Calculated properties

## In3Au2Li3 (space group R3m, no. 160)
r2SCAN+rVV10 results
volume: 17.7 Å³ per atom

## Zn3Co4 (space group I4/mmm, no. 139)
r²SCAN results
volume: 11.9 Å³ per atom

## MoVAlO7 (space group Pnma, no. 62)
r2SCAN+U results
volume: 14.0 Å³ per atom
observed: volume 13.99 Å³/atom (293 K, diffraction)

## SnZrF6 (space group P2/c, no. 13)
r2SCAN+rVV10 results
volume: 13.4 Å³ per atom
observed: volume 13.83 Å³/atom (295 K, diffraction)

## Ni9Mg2Ca (space group R-3m, no. 166)
r²SCAN results
volume: 13.1 Å³ per atom

## V2HfO6 (space group Pbcn, no. 60)
HSE06 results
volume: 10.2 Å³ per atom

## FeRh2Ge (space group I4/mmm, no. 139)
r²SCAN results
volume: 13.5 Å³ per atom

## Al2BaC2 (space group P-3m1, no. 164)
r²SCAN results
volume: 15.3 Å³ per atom

## SnCd3Rb2As4 (space group Cm, no. 8)
r2SCAN+rVV10 results
volume: 28.8 Å³ per atom

## simple cubic As, without spin polarization
r²SCAN results
volume: 19.8 Å³ per atom
observed: As (R-3m): volume 21.33 Å³/atom (78 K, diffraction)

## Sn3ZnSr2 (space group P63/mmc, no. 194)
r²SCAN results
volume: 30.4 Å³ per atom

## MgTe6O13 (space group R-3, no. 148)
r²SCAN results
volume: 14.4 Å³ per atom
observed: volume 14.15 Å³/atom (295 K, diffraction)

## α-FeSO4
r2SCAN+U+rVV10 results
volume: 11.4 Å³ per atom
observed: FeSO4 (Pnma): volume 11.81 Å³/atom (293 K, diffraction)

## Ga2Si2O7 (space group C2/m, no. 12)
r²SCAN results
volume: 10.4 Å³ per atom

## KMgPO4·6H2O (space group Pmn21)
r²SCAN results
volume: 9.3 Å³ per atom
observed: volume 9.47 Å³/atom (diffraction)

## CaSr2AsN (space group Imma, no. 74)
r2SCAN+rVV10 results
volume: 24.3 Å³ per atom